DFT results

1. strontium nickelate (space group R3̄m, rhombohedral): r2SCAN+U average volume per atom 12 Å^3/atom
2. stannic sulfate (space group P2₁/c, monoclinic): HSE06 average volume per atom 13 Å^3/atom
3. Mo₂Zn₃O₉ (space group P2₁/m, monoclinic): r2SCAN average volume per atom 15 Å^3/atom; vs observed: volume 14.68 Å³/atom (diffraction)
4. Ta₄TlSb₁₁O₃₂ (space group P1, triclinic): r2SCAN average volume per atom 13 Å^3/atom
5. In₆HgCu₆SrO₁₄ (space group R3̄, rhombohedral): HSE06 average volume per atom 14 Å^3/atom
6. YCa₄Te₅ (space group I4/mmm, tetragonal): r2SCAN+rVV10 average volume per atom 31 Å^3/atom
7. Cs6MgGe8 (space group Pa-3): r2SCAN average volume per atom 43 Å^3/atom
8. B2SO6 (space group C2): r2SCAN+rVV10 average volume per atom 9 Å^3/atom
9. Mn4ZnC2 (space group Pnma): r2SCAN average volume per atom 11 Å^3/atom
10. Pd3GeSb2 (space group Pnma): r2SCAN average volume per atom 19 Å^3/atom
11. ZnCd (space group P6̄m2, hexagonal): r2SCAN average volume per atom 18 Å^3/atom
12. Sn₂RuSc₆ (space group P6̄2m, hexagonal): r2SCAN average volume per atom 23 Å^3/atom
13. HfCuCsSe₃ (space group Cmcm, orthorhombic): HSE06 average volume per atom 27 Å^3/atom
14. SnPtPd₅Si₂ (space group Pm, monoclinic): r2SCAN average volume per atom 15 Å^3/atom
15. Nb₄TiS₄ (space group P1̄, triclinic): r2SCAN average volume per atom 17 Å^3/atom
16. Bi2O3 (space group I213): r2SCAN average volume per atom 18 Å^3/atom; vs observed: Bi2O3 (P-421c): volume 16.91 Å³/atom (diffraction)
17. gallium(III) arsenate (space group I4̄, tetragonal): r2SCAN average volume per atom 16 Å^3/atom; vs observed: GaAsO4 (P3121): volume 13.63 Å³/atom (293 K, diffraction)
18. AuPt₄Fe₅ (space group P4/nmm, tetragonal): r2SCAN average volume per atom 14 Å^3/atom
19. PbZr₃B₅ (space group P6̄m2, hexagonal): r2SCAN average volume per atom 13 Å^3/atom
20. V₂Ca₅O₁₀ (space group P2₁/c, monoclinic): r2SCAN+U average volume per atom 15 Å^3/atom
21. Cu5Au3Te (space group Cmcm): r2SCAN average volume per atom 16 Å^3/atom
22. VTaC (space group P3m1, trigonal): r2SCAN average volume per atom 12 Å^3/atom
23. HgBa₃Te₂Se₂ (space group C2/m, monoclinic): r2SCAN+rVV10 average volume per atom 37 Å^3/atom
24. CsSeS₃ (space group P1, triclinic): r2SCAN+rVV10 average volume per atom 32 Å^3/atom